Computed values

formula; symmetry; method; mean atomic volume [Å3/atom]; measured
Au1 Ba1 Pb2 Tl1; I4mm, tetragonal; r2SCAN; 31.2; -
Bi1 Ni3 Pb1 S2; R-3m, rhombohedral; r2SCAN; 17.7; -
Bi1 Zr2; I4/mmm, tetragonal; r2SCAN+rVV10; 23.6; -
Cs1 O3 Ta1; R3m, rhombohedral; r2SCAN; 14.8; -
P1 Rb2 Sb1; P212121, orthorhombic; r2SCAN+rVV10; 35.7; -
Sc2Zr2C3; Cmmm; r2SCAN+rVV10; 14.8; -
Ge1 Mg1 N2; I-42d, tetragonal; r2SCAN+rVV10; 11.7; -
Ta3CAs; Cmcm; r2SCAN; 14.7; -
As1 Tl1; Cmcm, orthorhombic; r2SCAN; 28.1; -
UO2Br2; Cmmm; r2SCAN+D4; 25.8; -
Co1 H6 Zr1; F-43m, cubic; r2SCAN; 7.5; -
Cl1 O1 Sm1; R-3m, rhombohedral; r2SCAN+rVV10; 20.4; Cl1 O1 Sm1 (P4/nmm): volume 17.76 Å³/atom (diffraction)
Ca2 In1 N1; Cmcm, orthorhombic; r2SCAN; 22.0; volume 22.16 Å³/atom (diffraction)
Bi1 Cs1 O2; P4mm, tetragonal; r2SCAN; 23.5; -
S2 Th1 Y1; R-3m, rhombohedral; r2SCAN; 22.3; -
H1 Ir1 Lu1; P4/mmm, tetragonal; r2SCAN+rVV10; 13.2; -
Be23 Hf6; Fm-3m, cubic; r2SCAN; 10.8; -
BaHfN2; P4/nmm; r2SCAN+rVV10; 17.7; -
Ca1 Sn1 Te4 Tl2; I-42m, tetragonal; r2SCAN+rVV10; 33.6; -
half-Heusler TaFeSb; -; r2SCAN; 17.2; -
C1 N3 Ta1 Zr3; P4/mmm, tetragonal; r2SCAN; 11.8; -
YNiAl2; Cmcm; r2SCAN; 17.7; -
Cd1 O6 Sn1 Te1; P312, trigonal; r2SCAN; 12.9; -
B1 Cl3 H4 Li4; Cc, monoclinic; r2SCAN; 14.2; -